According to DFT (r2SCAN), ThZr2O6 (space group C2/m, #12) has a static dielectric constant ε_0 of 18.
According to DFT (r2SCAN), Mg2W3N5 (space group P-6m2, #187) has an atomic volume of 10 Å³ per atom.
According to DFT (r2SCAN), Ru4IrSi5 (space group R-3m) has a ρ of 9.75 g/cm3, a decomposition energy (negative if stable) of 108 meV atom⁻¹, an energy of cohesion of 6.13 eV per atom and a N(E_F) of 0.49 per eV per atom.
At the r2SCAN+rVV10 level, minium (Pb3O4) shows a ρ of 8.88 g/cm3, a decomposition energy (negative if stable) of -12 meV atom⁻¹ and an energy of cohesion of 4.16 eV per atom. Experiment gives Pb3O4 (P42/mbc) a density of 9.1 g/cm³ (298 K) and a cohesive energy of 3.3927 eV per atom (tetragonal, 0 K).
According to DFT (r2SCAN), the (001) face of yavapaiite-type BaTi(PO4)2 has a surface formation energy of 0.7 J/m2.
At the DFT (r2SCAN) level, TlHfO(AsO4) (space group Pna21, #33) shows a heat of formation of -2.2 eV per atom.
According to r2SCAN+rVV10, Au3TaSe4 (space group P-43m, #215) has a ρ of 8.30 g/cm3, a decomposition energy (negative if stable) of 112 meV atom⁻¹ and an energy of cohesion of 4.11 eV per atom.
At the DFT (r2SCAN) level, LuScPd (space group I4122, #98) shows a compression modulus of 89 GPa.
At the DFT (r2SCAN) level, GaO (space group Pbca, #61) shows an electronic part of the relative permittivity at the r²SCAN level of 4.27.
According to DFT (r2SCAN), GdHf16(PN4)(CN2)9N14 (space group P3) (remark: the magnetic order is undecided) has a largest site-resolved magnetic moment of 6.88 Bohr magnetons, a magnetisation μ_0M of 0.11 T and a ferromagnetic stabilization energy relative to the lowest competing magnetic order of 0.0 meV per magnetic atom.
At the HSE06, as a correction to r2SCAN+rVV10 level, the (11-20) surface of 2H-YCuO2 (space group P63/mmc) (against: GaAs) shows an ionization energy I from DFT-HSE06 of 4.77 eV and an electron affinity (EA) from the HSE06 hybrid functional of 0.80 eV.
According to r2SCAN+rVV10, rocksalt NiO has a heat of formation of -1.2 eV per atom. When it is measured, the formation enthalpy is -239.7 kJ/mol (298 K, Kubaschewski thermochemical tables).
At the r2SCAN+U level, MgMnO3 (space group R-3, #148) shows a theoretical E_gap of 2.6 eV.
According to HSEsol, CdIn32Sn8S31 (space group P1) has a theoretical lowest direct bandgap of 1.20 eV, a theoretical electronic band gap E_g with SOC included of 1.20 eV, a ρ of 5.03 g/cm3 and a decomposition energy (negative if stable) of 20 meV atom⁻¹.
According to r2SCAN+U, ZnNi12O6(OH)10F4 (space group C2/m, #12) has an atomic volume of 9 Å³ per atom.
At the DFT (r2SCAN) level, the (100) face of PtSbP (space group P213, #198) shows a surface formation energy of 1.1 J/m2.